First-principles data

compound; symmetry; case; experiment; method; remark; result
C1 Mg1 Sc2 Sn1; P4/mmm, No. 123; -; -; PBEsol; -; "lattice parameter along the a axis 4.511 angstrom; unit-cell parameter c 4.350 angstrom; density ρ 4.595 g/cm3; mean nearest-neighbour (NN) spacing 2.399 angstrom"
palladium; -; -; volume 14.71 Å³/atom (diffraction); GFN1-xTB (tight binding); -; average volume per atom 15.8 Å³/atom
Mo1 S2 Te2 Ti1; P-6m2, No. 187; -; -; rev-vdW-DF2; -; ΔH_f -0.78 eV/atom
Co1 Rh1 Si1 Ti1; Cmmm, No. 65; pressurized to 10 GPa; -; r2SCAN; -; density of states N(E) averaged over approximately E_F ± 0.4 eV 0.584 states/eV per atom
C18H12As4; P-1, No. 2; -; -; r²SCAN+D3(BJ); -; average volume per atom 13.1 Å³/atom
Pt3 Se8 Ta1; C2/m, No. 12; ε_[001] = -1.6%, uniaxial; -; HSE06+D3(BJ); -; average volume per atom 20.3 Å³/atom
Co1 Cu1 In8 Ni2; P422, No. 89; -; -; vdW-DF2; -; average volume per atom 22.1 Å³/atom
Co2 Cu1 Ru2; I4mm, No. 107; -; -; r2SCAN; doubtful; average volume per atom 12.2 Å³/atom